1. C$_6$H$_9$N$_3$Te$_2$ [P2$_1$]: PET-MAD-S 1.6+D3(BJ) (machine-learned potential) bulk elastic modulus 12 GPa
2. GaAl$_3$P$_4$ [Pmm2]: QSGW calculated smallest valence-to-conduction band gap at the same k-point 2.429 eV
3. LaY$_5$As$_6$ [C2/m]: PET-MAD-S 1.6 (machine-learned potential) shear modulus (VRH average) 51.66 GPa, VRH Young's modulus 124.8 GPa, Poisson's ratio (Hill) 0.208, v$_L$ (polycrystal) 4.995 km s⁻¹, v$_t$ (polycrystal) 3.033 km s⁻¹, θ$_D$ from elastic constants 339.2 K
4. InGaAlSb$_3$ [Cm]: SevenNet-0 (machine-learned potential) formation energy per atom -0.1 eV per atom
5. In$_4$Ga$_3$P$_6$Sb [R3m], cell parameters taken from In$_4$Ga$_3$As$_6$Sb: DFT (r2SCAN) nearest-neighbor distance averaged over all atoms 2.546 angstrom, mean distance between the phosphorus site and the 4 closest atoms 2.584 angstrom
6. antipolar orthorhombic zirconia: GW (G0W0 from r2SCAN) calculated smallest valence-to-conduction band gap at the same k-point 5.455 eV [experimental value: ZrO2 (monoclinic, P21/c): smallest direct gap = 5.3 eV (electron energy loss spectroscopy)]
7. ScCu2Co [P4/mmm]: SevenNet-l3i5 (machine-learned potential) (remark: without LO-TO splitting) maximum zone-center phonon frequency (no LO-TO splitting) 257 cm^-1
8. Au$_2$MgSiS$_3$Se [Cm]: hybrid DFT (HSE06) formation energy per atom -0.6 eV per atom
9. CsZnP [P-6m2], -0.8% uniaxial strain along [1-100]: PET-OMAD-S (machine-learned potential) E(ε) − E(0) 0.457 meV per atom, applied uniaxial stress (σ > 0 for tension) -0.706 GPa
10. Na$_2$Nb$_2$Se$_3$O [P3m1]: DFT (PBEsol) lowest optical-branch frequency at the BZ center (negative for an imaginary mode) 29.70 cm^-1
11. InCu$_3$Se$_2$ [C2/m]: DFT (PBEsol) volume per atom 18 Å³/atom
12. VRuPd2 [P4/mmm], on the lattice of VRuCo2: PET-OMat-S (machine-learned potential) shear modulus (VRH average) 211.4 GPa, VRH Young's modulus 558.6 GPa, C11 683.2 GPa, C12 429.9 GPa, C13 430.0 GPa, C33 730.9 GPa
13. AlB2-type zirconium diboride, -1% uniaxial deformation along [1$\bar{1}$00]: SOGGA calculated energy band gap 0.0 eV
14. MgV$_2$O$_2$F$_8$ [C2/m], (001) biaxial strain, ε = -2%: rev-vdW-DF2 E(ε) − E(0) 3.590 meV per atom, mean in-plane stress σ$_∥$ (positive = tensile) -1.681 GPa
15. YSn$_2$N$_3$ [I4/mmm]: AM05 (remark: doubtful: it includes the strain energy of another functional's geometry) formation energy per atom -0.4 eV per atom
16. Zr₂TaMoGe₂ [Pmc2₁]: DFT (PBEsol) formation energy per atom -0.7 eV per atom